Simulation summary

C2F4 (perfluoroethylene) (#14), at 2 GPa | r²SCAN+D3(BJ) | V/N 10.8 Å^3/atom
CdSiO3 (cadmium metasilicate) (#72) | evGW@r²SCAN | calculated VBM–CBM gap 5.44 eV [observed: CdSiO3 (P21/c): band gap = 5.1 eV (powder, 10 K, synchrotron UV-VUV luminescence excitation edge)]
ZnCd3CaTe5 (#160) | r²SCAN | average electron effective mass 0.13 m_0
BiAuBa2 (#225) | r²SCAN | ρ_calc 7.757 g/cm3 | ⟨d_NN⟩ 3.617 Å | cell parameter a 8.353 Å | Bi-site bond length averaged over the 8 nearest neighbours 3.617 Å
Ga3InSb4 (#156) | r²SCAN (remark: without LO-TO splitting) | maximum zone-center phonon frequency (no LO-TO splitting) 215 cm^-1
Mg3CdTe2S2 (Cmm2) | GGA-PBEsol | polycrystalline P-wave velocity 4.152 km s⁻¹ | S-wave velocity of the polycrystalline material 1.950 km s⁻¹ | Debye temperature (elastic) 215.5 K
InAg2Ca (#225), lattice fixed to that of YAg2In | r²SCAN+SOC | density of electronic states g(E) within roughly 0.2 eV on either side of the Fermi level 0.408 states/eV per atom
ZrAl2Si (I-4m2) | MACE-MPA-0 (machine-learned potential) | V/N 16.4 Å^3/atom
Sc2Se3 (scandium sesquiselenide) (#148) | DD-r²SCANH+SOC | calculated VBM–CBM gap 1.84 eV [observed: Sc2Se3 (Fddd): band gap = 2.13 eV]
Cd2ZnO3 (#9) | MACE-MPA-0+D3(BJ) (machine-learned potential) | formation energy per atom -1.28 eV atom⁻¹
AlRh2Ti (#139) | r²SCAN | ρλ along the c-axis 5.584 10⁻¹⁶ Ω m²
Al4CdAs4S (#160), +0.5% (10-10) biaxial strain | r²SCAN0 | calculated direct band gap 3.253 eV
CaSrNI (#187) | HSEsol | calculated VBM–CBM gap 2.96 eV
In2MnS2Se2 (#1) | r²SCAN | V/N 26.8 Å^3/atom
SnBaNaK (#216) | r²SCAN+D3(BJ) | calculated VBM–CBM gap 1.02 eV
Mg5Ti3 (#47) | HSE (remark: doubtful: it relaxed to a cell whose proportions differ from the given one's by over 8%) | formation energy per atom 0.13 eV atom⁻¹
PdCu4Sb (F-43m), +2.25% shear strain between [001] and [110] | HSE | density of electronic states g(E) within roughly 0.2 eV on either side of the Fermi level 0.348 states/eV per atom | strain energy per atom 1.083 meV per atom | shear stress τ 1.099 GPa
Ge3SnTe4 (R-3m) | MACE-MPA-0 (machine-learned potential) | lowest optical-branch frequency at the BZ center (negative for an imaginary mode) -52.68 cm^-1
PtHfBa2O6 (#225) | HSE | calculated direct band gap 3.298 eV
TaRhCo4 (F-43m) | r²SCAN (remark: doubtful) | bulk modulus K 233 GPa
PbGe3 (#122) | LDA | density of electronic states g(E) within roughly 0.4 eV on either side of the Fermi level 0.117 states/eV per atom
DyLuO4 (#8) | GGA-PBEsol | V/N 12.3 Å^3/atom
GaNb5 (#10), +0.75% axial strain in the [100] direction | r²SCAN | V/N 17.5 Å^3/atom
Cd4BeSe5 (#82) | GGA-PBEsol | calculated direct band gap 0.948 eV